Calculated properties

Formula & Symmetry & System & experiment & Functional & Remark & Total magnetic moment per atom [μB per atom] \\
\hline
Hf$_2$Mn$_3$Ir & #166 & moments aligned ↑↑↓ & - & DFT-LDA & - & 0.14 \\
MnFe4Al3 & P4/mmm & +2% uniaxial strain along [001] & - & DFT (PBEsol) & doubtful: the run may have ended in a false, metastable or unconverged electronic or spin state & 0.24 \\
TaMoCo4Al2 & P4/mmm & - & - & DFT (r2SCAN) & - & 0.62 \\
ScCrO$_4$ & #141 & (001)-layered antiferromagnetic order & - & DFT (r2SCAN) & - & 0.00 \\
CrSbF$_6$ & #148 & - & - & HSE03 & - & 0.38 \\
spinel Ni$_2$GeO$_4$ & - & - & - & WC & - & 0.57 \\
RuCrAs2 & Pmc21 & - & - & DFT (r2SCAN) & - & 0.74 \\
CrMoFe2As4 & Pm & - & - & DFT (r2SCAN) & - & 0.92 \\
Na$_2$UO$_3$ & #12 & - & - & DFT (PBEsol) & - & 0.33 \\
Pt$_2$NiAgCo$_8$ & #10 & keeping the Pt$_2$NiAgCu$_8$ lattice & - & DFT (r2SCAN) & - & 1.43 \\
Sr$_2$Fe$_2$O$_5$ & #57 & +0.8% strain applied along the [010] axis & - & DFT (r2SCAN) & - & 1.06 \\
RuCo4Ni3 & Pmm2 & - & - & MGGAC & - & 1.28 \\
L12 FePd$_3$ & #221 & - & saturation moment per atom = 1.09 μB (experimental moment per formula unit) & hybrid DFT (HSE06) & - & 1.14 \\
KCrF6 & R-3 & spins up-up-down & - & DFT (r2SCAN) & - & 0.04 \\
MnPtCoAl & #216 & - & - & DFT (r2SCAN) & - & 1.25 \\
Zn$_7$CuO$_8$ & #123 & - & - & DFT (PBEsol) & - & 0.03 \\
NiGeO$_3$ & #63 & - & - & DFT (PBEsol) & - & 0.40 \\
Fe$_2$AgS$_4$ & #227 & - & - & TM & not the ground state & 0.41 \\
RuNiCoGa & #216 & - & - & r²SCAN+rVV10 & - & 0.70 \\
Fe3TlGe2 & P6/mmm & - & - & DFT-LDA & not the ground state & 0.70 \\
CeMnNiGe$_2$ & #119 & - & - & DFT-LDA & - & 0.66 \\
MgBeMn$_4$Se$_6$ & #156 & - & - & DFT (r2SCAN) & - & 1.67 \\
Hf$_3$RhCo$_4$Ir$_4$ & #10 & - & - & hybrid DFT (HSE06) & - & 0.69 \\
Ta$_2$TiVO$_8$ & #65 & - & - & hybrid DFT (HSE06) & - & 0.25 \\
KCrF2Cl2 & P4/mmm & - & - & hybrid DFT (HSE06) & not the ground state & 0.50 \\
Co4NiPt3 & Cm & - & - & DFT (r2SCAN) & - & 1.23 \\
LaCe$_2$SnO & #123 & - & - & PBEsol+U & - & 0.31 \\
Fe$_3$Pt$_2$Pd$_5$ & #123 & - & - & DFT (PBEsol) & - & 1.09 \\
Fe2CoNiB4 & Pm & Pm order & - & DFT (r2SCAN) & - & 0.27 \\
Ag$_2$CoSiTe$_4$ & #121 & - & - & BLYP & - & 0.35 \\
VSn$_4$Te$_{10}$ & #164 & -3% strain applied along the [11$\bar{2}$0] axis & - & TASK & - & 0.13 \\
Ba$_3$SrRh$_2$O$_9$ & #164 & - & - & DFT (r2SCAN) & - & 0.27 \\